DFT results

We ran r2SCAN meta-GGA on NaCsS [R-3m, #166] and found that its mean electron mass is 0.36 electron masses.
We ran HLE17 on Ga₂Ag₂S₃Te [P3m1, #156] (in the unit cell of In₂Ga₂S₃Te) and found that its density of states within about 0.2 eV of the Fermi level is 0.516 states/eV per atom.
When Fe₃VZr₂ [R-3m, #166] is calculated with mTASK (remark: doubtful), the calculated band gap is 0.0 eV.
When Al₅P₂As₃ [I-4m2, #119] (under biaxial strain of -2% in the (110) plane) is calculated with r2SCAN meta-GGA, the lattice constant a is 3.958 Å, the lattice constant c is 27.39 Å, the density is 3.265 g/cm³, the mean distance to the nearest neighbour is 2.402 Å, the shortest distance from Al to its first shell of neighbours is 2.374 Å and the longest distance from Al to its first shell of neighbours is 2.430 Å.
When Hf₂CSn MAX phase is calculated with PET-OMat-S (machine-learned potential), the lowest optical phonon at the zone centre (negative if imaginary) is 52.11 cm⁻¹.
When PbCs₂Br₄ [C2/m, #12] (under biaxial strain of -2% in the (010) plane) is calculated with DFT (PBEsol), the energy relative to the unstrained cell is 2.705 meV/atom and the mean in-plane stress, positive in tension is -0.570 GPa.
We ran HSE06 hybrid DFT on Hg₃CdTe₄ [R3m, #160] and found that its volume is 35 Å³ per atom.
When Ti3Ag2NiGaAl2 [Amm2] is calculated with DFT (PBEsol), the bulk modulus is 132 GPa.
When MgAlIn2 [F222] is calculated with HSE12, the calculated band gap is 0.0 eV.
We ran HSE06 hybrid DFT on Mg₃RbKGeP₄ [P2, #3] ([001] axis strained uniaxially by +2.4%) and found that its calculated band gap is 1.7 eV.
We ran DFT-LDA on CaZn2SnSi [I-4m2] and found that its energy of formation is -0.2 eV per atom.
When Ir₃W [Pm-3m, #221] is calculated with OFR2, the volume is 14 Å³ per atom. When Ir3W (P63/mmc) is measured, the volume is 14.35 Å³/atom (diffraction).
We ran HSE06 hybrid DFT on WV₂ [I4/mmm, #139] (in the unit cell of Ta₂W) and found that its calculated band gap is 0.0 eV.
When PtIrTiMg [I-4m2, #119] is calculated with OFR2, the density of states within about 0.2 eV of the Fermi level is 0.290 states/eV per atom and the mean Fermi velocity is 6.343 10⁵ m/s.
When Al₇InN₅AsP₂ [Pm, #6] ([010] axis strained uniaxially by +2%) is calculated with r2SCAN meta-GGA, the lattice constant a is 5.958 Å, the lattice constant b is 3.520 Å, the lattice constant c is 11.16 Å, the density is 3.623 g/cm³, the mean distance to the nearest neighbour is 2.021 Å and the shortest distance from P to its first shell of neighbours is 2.236 Å.
We ran DSH on MgGa2SiO6 [I4/m] and found that its calculated band gap is 2.7 eV.
When GaFrO₂ [I-42d, #122] is calculated with HSE06 hybrid DFT, the lowest optical phonon at the zone centre (negative if imaginary) is 53.65 cm⁻¹.
We ran HSE06 hybrid DFT on SbAs₃N₄O₄ [P1, #1] (remark: doubtful) and found that its hole mass (harmonic mean over directions) is 2.369 m_e.
We ran PET-OMat-S (machine-learned potential) on BaSrZnAg [F-43m] and found that its shear modulus (Hill average) is 13.99 GPa, its Young's modulus (Hill average) is 35.05 GPa, its elastic constant C11 is 41.13 GPa, its elastic constant C12 is 14.80 GPa, its elastic constant C44 is 14.58 GPa and its Poisson's ratio (Hill average) is 0.252.
We ran PBEsol+D3 on SnGe₃C₂ [P3m1, #156] ((0001) biaxial strain, ε_∥ = +1.6%, ε_⊥ = 0) and found that its density of states within about 0.2 eV of the Fermi level is 0.109 states/eV per atom.
We ran HSE06 hybrid DFT on Ge2ZrTiO8 [Imm2] and found that its calculated band gap is 3.4 eV.
When Zn₂BeMgO₄ [I-42m, #121] is calculated with SevenNet-l3i5 (machine-learned potential), the bulk modulus is 142 GPa.
We ran HSE06 hybrid DFT on Zr₃GeO₈ [P-43m, #215] and found that its lowest optical phonon at the zone centre (negative if imaginary) is 144.8 cm⁻¹.
When Rh₂BaP₂ [I4/mmm, #139] is calculated with DFT (PBEsol), the lowest optical phonon at the zone centre (negative if imaginary) is 83.63 cm⁻¹.